Simulation summary

MgIn2Se4 (space group R-3m) by LDA (remark: doubtful: the gap is so narrow that the bands may be crossed or inverted) -> calculated energy band gap 0.1 eV
HfSiO4 (space group I41/amd) by GGA-PBEsol -> calculated energy band gap 5.3 eV [observed: HfSiO4 (amorphous): band gap = 6.0 eV]
SbAsTa2O8 (space group Pnn2) by HSE (remark: doubtful: the step to a band edge, which was taken from another method's bands, may not hold here) -> calculated energy band gap 4.2 eV
1T-platinum diselenide (space group No. 164), sheet, 1 monolayer by optB88-vdW -> calculated energy band gap 1.3 eV [observed: PtSe2 (1T bilayer, P-3m1): band gap = 0.62 eV (few layers, film, 2 layers, scanning tunneling spectroscopy)]
(110)-oriented tetragonal Ti2CrN3 surface (space group No. 139), slab thickness = 8.4 Å by LDA -> calculated energy band gap 0.0 eV
InAlB2Sb4 (space group Cm), (010) surface, 10.1 Å film by GGA-PBEsol (remark: doubtful: the gap is so narrow that the bands may be crossed or inverted) -> calculated energy band gap 0.1 eV
thortveitite-type manganese pyrovanadate by HSE03 -> calculated energy band gap 1.1 eV [observed: band gap = 1.75 eV (beta, monoclinic thortveitite-like, powder, UV-vis diffuse reflectance)]
hexagonal lithium zinc antimonide (LiZnSb) (space group No. 186), (11-20) facet, slab thickness = 8.7 Å by HSE06@PBE -> calculated energy band gap 1.1 eV
rhombohedral Sb2Se2Te (space group No. 166) by HSE03 -> calculated energy band gap 0.3 eV
PbSb2O6-type CaSb2O6 (space group P-31m), (11-20) surface, 10.5 Å film by PBE+D4 -> calculated energy band gap 1.7 eV [observed: bulk CaSb2O6 (layered structure, P-31m): band gap = 3.6 eV]
hexagonal Hf4ZrAl3 (space group No. 187) by GGA-PBEsol -> calculated energy band gap 0.0 eV
YScGeSiO7 (space group P1) by GW (G0W0@PBE) -> calculated energy band gap 6.6 eV